DFT results

An indium-on-molybdenum substitution in D019 MoCo3 (1 in 6) was studied in HISS, where its density of states within about 0.4 eV of the Fermi energy equals 0.346 states/eV per atom, its spin polarization ratio near the Fermi energy equals 2.50 %, its net spin magnetic moment per cell equals 34.92 μB and its largest local magnetic moment (spin contribution) equals 1.979 μB.
Within PET-OMAD-S+D3(BJ) (machine-learned potential), Zn3BeS2Te2 (No. 6) is found to have a cell volume per atom of 21.3 Å³/atom.
Within SOGGA, a (110)-oriented surface of Ti2NbPd (No. 123) (11.2 Å film) is found to have a WF of 4.19 eV.
Within BEEF-vdW, TaNbGe (No. 62) (remark: doubtful: it includes the strain energy of another functional's geometry) is found to have a formation energy from the elements of -0.37 eV per atom.
Within DFT (r2SCAN), a vanadium-on-niobium substitution (next to 2 Hf, 10 Nb and 2 Ti) in ordered Hf0.5Ti0.5Nb3 (No. 65) (1 in 24) is found to have an energy of substitution of 0.23 eV.
Within PET-OMat-S (machine-learned potential), Ta3NbIr2Al6 (P3m1) is found to have a formation energy from the elements of -0.57 eV per atom.
Cu6BiAsS8 (F-43m) was studied in DFT (r2SCAN), where its density of states within about 0.4 eV of the Fermi energy equals 0.474 states/eV per atom and its formation energy referenced to the P-43m phases of Cu3AsS4 and Cu3BiS4 equals 15.80 meV atom⁻¹.
Within vdW-DF2, Nb2MoGe2 (No. 127) is found to have a formation energy from the elements of -0.05 eV per atom.
Within DFT (LDA), neutral nitrogen in an interstitial position in AgIn2 (No. 225) (24-atom cell, In-rich) (remark: doubtful: it includes the strain energy of another functional's geometry) is found to have a ΔE_f of 1.93 eV.
Rb2LiDyBr6 (No. 123) was studied in hybrid DFT (HSE06), where its largest local magnetic moment (spin contribution) equals 4.978 μB.
Within TASK, CsRbCuAuCl6 (No. 119) is found to have an average electron effective mass of 0.49 m_0.
ordered MnFeCoSn0.5Si0.5 (No. 115) was studied in hybrid DFT (HSE06) (remark: doubtful), where its cell volume per atom equals 13.9 Å³/atom.
A sheet of ScInS3 (Cmc21) (1 layer) was studied in r2SCAN+D3(BJ), where its hole effective mass (harmonic mean over directions) equals 0.431 m_0.
Within DFT (r2SCAN), a (110)-oriented surface of Hf3SiC (No. 63) (9.7 Å film) is found to have a nearest-neighbor distance averaged over all atoms of 2.303 Å, a height difference between the highest and lowest nuclei in the film of 8.611 Å and a shortest interatomic distance of 2.091 Å.
A (100)-oriented surface of Fe7Ni3 (No. 12) (6.3 Å film) was studied in PBEsol+DMFT, where its long-time d-shell moment in the paramagnet (maximum over sites) equals 2.622 μB and its max. d-shell μ_inst equals 2.820 μB.
Experiment gives undoped Zn4B6O13 (I-43m) a band gap of 5.82 eV (powder, absorption spectroscopy). A cadmium-on-zinc substitution in Zn4B6O13 (No. 217) (1 in 8) was studied in sX-LDA, where its computed largest E_g near the Fermi energy equals 5.036 eV and its computed HOMO-LUMO gap equals 5.036 eV.